Measurements on BaGa2SiS6 (trigonal, R3) find a band gap of 3.75 eV. Calculations on BaGa2SiS6 (space group P1, no. 1) with HSE yield a theoretical band gap Eg of 3.85 eV.
With r2SCANh, we obtain for NaInSn2 (space group P212121, no. 19) a theoretical band gap Eg of 0.71 eV.
With r2SCANh, we obtain for cubic PbZrO3 (space group Pm-3m, no. 221) a theoretical band gap Eg of 3.52 eV.
With r2SCAN+rVV10, we obtain for Sr2PtZn (space group R3m, no. 160) a theoretical band gap Eg of 0.00 eV.
Measurements on SrSe (Fm-3m) find a band gap of 3.81 eV (single crystal, optical spectra). With r2SCAN+rVV10, we obtain for rock-salt SrSe (space group Fm-3m, no. 225) a theoretical band gap Eg of 2.59 eV.
When KAgTeS3 (β) is measured, the band gap is 2.4 eV. With DD-r2SCANH with spin-orbit coupling, we obtain for KAgTeS3 (space group P21/c, no. 14) a theoretical band gap Eg of 3.11 eV.
With r²SCAN, we obtain for Zr2Zn3Al (space group Pmm2) a theoretical band gap Eg of 0.00 eV.
With HSE, we obtain for Sc8PtAu2 (space group C2/m, no. 12) a theoretical band gap Eg of 0.00 eV.
In experiments on BiCrO3 (monoclinic distorted perovskite, C2/c), the band gap is 1.4 eV (powder, soft X-ray emission and absorption). Calculations on BiCrO3 (space group Pnma, no. 62) with HSE yield a theoretical band gap Eg of 3.31 eV.
With GW (G0W0 from HSE06), we obtain for AgCdVO4 (space group Pnma, no. 62) (start: HSE06) a theoretical band gap Eg of 4.09 eV.
With DD-RSH-CAM with spin-orbit coupling, we obtain for Na4AgCl5 (space group I4/m, no. 87) a theoretical band gap Eg of 6.70 eV.
Calculations on CdMn31N32 (space group I4/mmm, no. 139) with r²SCAN yield a theoretical band gap Eg of 0.00 eV.
With r²SCAN, we obtain for Ba3Ti3O6(BO3)2 (space group P-62m, no. 189) a theoretical band gap Eg of 2.63 eV.
Calculations on Cd5OS4 (space group I-4m2, no. 119) with HSE yield a theoretical band gap Eg of 1.72 eV.
Experimentally, MgTa2O6 (P42/mnm) has a band gap of 4.28 eV (absorption edge in optical transmission). With PBE0, we obtain for MgTa2O6 (space group Pbcn, no. 60) a theoretical band gap Eg of 6.60 eV.
Calculations on Na6Hf2O7 (space group P-1, no. 2) with HSE yield a theoretical band gap Eg of 4.54 eV.
With B3LYP, we obtain for NaCu15Al16Se24S8 (space group P1, no. 1) a theoretical band gap Eg of 2.67 eV.
Calculations on SrAs2S4 (space group P1, no. 1) with HSE yield a theoretical band gap Eg of 2.15 eV.
Calculations on SrCaSi (space group Pnma, no. 62) with DD-r2SCANH with spin-orbit coupling yield a theoretical band gap Eg of 0.98 eV.
With HSE, we obtain for ZnBeO2 (space group I-42d) a theoretical band gap Eg of 4.65 eV.
Calculations on Ag8Cd16Ga7AlS32 (space group Cm, no. 8) with r2SCANh yield a theoretical band gap Eg of 2.29 eV.
With G0W0 with spin-orbit coupling, we obtain for Ga2Si2O7 (space group P21/c, no. 14) a theoretical band gap Eg of 7.06 eV.
Calculations on CuC6N4H6 (space group P21/c, no. 14) with HSE yield a theoretical band gap Eg of 2.97 eV.
With HSE, we obtain for ZrGeTe3 (space group R-3, no. 148) a theoretical band gap Eg of 0.00 eV.
As measured, RuSi4P4 (P1) has an optical gap of 1.9 eV (at an unstated temperature, by diffuse reflectance). With r2SCAN+rVV10, we obtain for RuSi4P4 (space group P1, no. 1) a theoretical band gap Eg of 1.65 eV.
With r2SCAN+rVV10, we obtain for Rh2MoO6 (space group P42/mnm) a theoretical band gap Eg of 0.00 eV.
With evGW0, we obtain for BiGeTe3 (space group R-3) a theoretical band gap Eg of 0.69 eV.
With HSE, we obtain for CuHg2GaSe4 (space group I-42m) a theoretical band gap Eg of 0.51 eV.
With r2SCAN+rVV10, we obtain for TaNi5 (space group Cmmm, no. 65) a theoretical band gap Eg of 0.00 eV.
Calculations on Zr2Nb2Rh (space group I4/mmm) with r²SCAN yield a theoretical band gap Eg of 0.00 eV.
Calculations on LiNiMnO4 (space group Imma, no. 74) with HSE yield a theoretical band gap Eg of 2.15 eV.
Calculations on Zn35MnO36 (space group P3m1, no. 156) with HSE yield a theoretical band gap Eg of 1.85 eV.